* Sn2Sb2O4ICl in Amm2: r2SCAN atomic volume 20.3 A^3/atom
* Cu3Au-type Ni3Pt: PET-OMat-S (machine-learned potential) atomic volume 12.1 A^3/atom
* SiGeS4 in P-3m1, periodic 1/1 multilayer: PET-OMAD-S+D3(BJ) (machine-learned potential) atomic volume 17.5 A^3/atom
* RuO2 in P42/mnm: LDA atomic volume 10.1 A^3/atom; vs lab value: volume = 10.46 Å³/atom (diffraction)
* NbHfMgC in P2/c, periodic 2/2 multilayer: OFR2 atomic volume 16.6 A^3/atom
* YGe3 in Cmcm: r2SCAN+SOC atomic volume 20.7 A^3/atom
* Co2Mn2TiZr in Imm2, periodic 1/1 multilayer: r2SCAN (remark: doubtful: it relaxed to a cell whose proportions differ from the given one's by over 8%) atomic volume 14.4 A^3/atom
* TaNbMo8 in P4/n, 2 + 2 superlattice: PBEsol atomic volume 15.7 A^3/atom